Simulation summary

SnGe₂Te₃ (space group Cm), lithium substitutional on germanium (LiGe) (site 4 of 4), 1/12 substitution by r2SCAN+rVV10+SOC (remark: doubtful: it includes the strain energy of another functional's geometry) -> substitutional energy -1.74 eV
(100)-oriented HgCuAgSiS₄ surface (space group I-4), 8.3-Å-thick slab by r2SCAN+D3(BJ)-ATM -> E_vac − E_VBM 5.79 eV
MnAgO₂ (space group C2/m), neutral manganese vacancy defect (VMn), 36-site supercell by HSE06 (remark: not the ground state) -> computed largest energy gap near the Fermi level 0.899 eV, computed E_LUMO − E_HOMO 0.000 eV, M_tot per cell 29 μB, maximum site-projected spin moment 3.820 μB [measured: undoped MnAgO2 (C2/m): band gap 1.43 eV (powder, indirect optical transition)]
IrKF₆ (space group R-3m) by r2SCAN+rVV10 -> total magnetic moment per atom 0.25 μB/atom
Nb4NiP (space group P4/mcc), (101) surface, 3.8 Å film by r²SCAN -> average DOS within approximately ±0.2 eV of the Fermi level 0.892 states/eV per atom
(010)-oriented Cd₂MgS₃ surface (space group Cmc2₁), 10.6-Å-thick slab by HSE12s -> computed lowest direct bandgap 3.061 eV
(11-20)-oriented Ti₂MgC surface (space group R-3m), 7.7-Å-thick slab by r2SCAN+D3(BJ) -> WF 3.38 eV
CaWO4 (space group I41/a), Ru substituting for Ca, 25% Ru by HLE17 (remark: doubtful: the run may have ended in a false, metastable or unconverged electronic or spin state) -> M_tot per cell 0.000 μB, maximum site-projected spin moment 0.035 μB
SnSr₂, slab cut parallel to the (001) plane, thickness ≈ 10 Å, Eu substituted for the outermost Sr by GGA-PBEsol -> electron affinity 2.51 eV
(010)-oriented Na₂CsH₂F surface (space group Immm), 6.9-Å-thick slab by HSE06 -> surface energy σ 0.21 J/m2
(10-10)-oriented GaNi₂La surface (space group P6₃/mmc), 10.8-Å-thick slab by PET-OMat-S (machine-learned potential) -> surface energy σ 1.50 J/m2
La2RuCo3 (space group P63/mmc), Ag substituting for Ru, 1 in 6 by GGA-PBEsol -> average DOS within approximately ±0.4 eV of the Fermi level 1.351 states/eV per atom
(001)-oriented Ag₃Au₄La₂ surface (space group Fmmm), 14.5-Å-thick slab by HSE06 (remark: doubtful) -> average DOS within approximately ±0.2 eV of the Fermi level 0.385 states/eV per atom
CrTa₂C₃ (space group P-3m1) by HSE06 -> average DOS within approximately ±0.4 eV of the Fermi level 0.182 states/eV per atom, near-E_F spin polarization -2.59 %, maximum site-projected spin moment 2.533 μB
(100)-oriented RhCa₂ surface (space group I4/mcm), 10.4-Å-thick slab by r²SCAN -> WF 2.60 eV
(11-20)-oriented CoCsF₃ surface (space group P6₃/mmc), 9.3-Å-thick slab by HSE06 -> maximum site-projected spin moment 2.727 μB